Simulation summary

With PBE+D3, we obtain for ordered Ga0.25Al0.75As0.5P0.5 (No. 6) an E_f of -0.53 eV per atom.
With PBEsol, we obtain for lutetium orthoniobate (No. 141) an E_f of -3.12 eV per atom.
Calculations on ordered Sn0.75Si0.25O2 (No. 47) with MACE-MPA-0+D3(BJ) (machine-learned potential) yield an E_f of -2.04 eV per atom.
With PBE, we obtain for sodium metatantalate (No. 161) (remark: doubtful: it includes the strain energy of another functional's geometry) an E_f of -2.73 eV per atom. When NaTaO3 (orthorhombic perovskite, Pnma) is measured, the formation enthalpy is -1378 kJ/mol (powder, 298 K, oxide melt solution calorimetry with thermochemical cycle).
With SevenNet-l3i5 (machine-learned potential), we obtain for N2OSiTi (No. 9) an E_f of -1.75 eV per atom.
Calculations on Al2C4Mo3Ti3 (No. 156) with AM05 (remark: doubtful: it includes the strain energy of another functional's geometry) yield an E_f of -0.61 eV per atom.
Calculations on AlAs4Ga5Sb2 (No. 1) with PBE yield an E_f of -0.29 eV per atom.
With r2SCAN, we obtain for Co2PtNi3Si6 (Pm) (remark: doubtful: it includes the strain energy of another functional's geometry) an E_f of -0.41 eV per atom.
Calculations on Al4AsP3 (P-43m) with PET-OMat-S (machine-learned potential) yield an E_f of -0.59 eV per atom.
Calculations on ordered Y3Ta0.5Nb0.5O7 (No. 12) with r2SCAN (remark: doubtful: it includes the strain energy of another functional's geometry) yield an E_f of -3.73 eV per atom.
Calculations on Nb6CN2 (P-31m) with PBE yield an E_f of -0.84 eV per atom.
Calculations on CdMnTe2 (No. 164) with PET-OMat-S (machine-learned potential) yield an E_f of -0.18 eV per atom.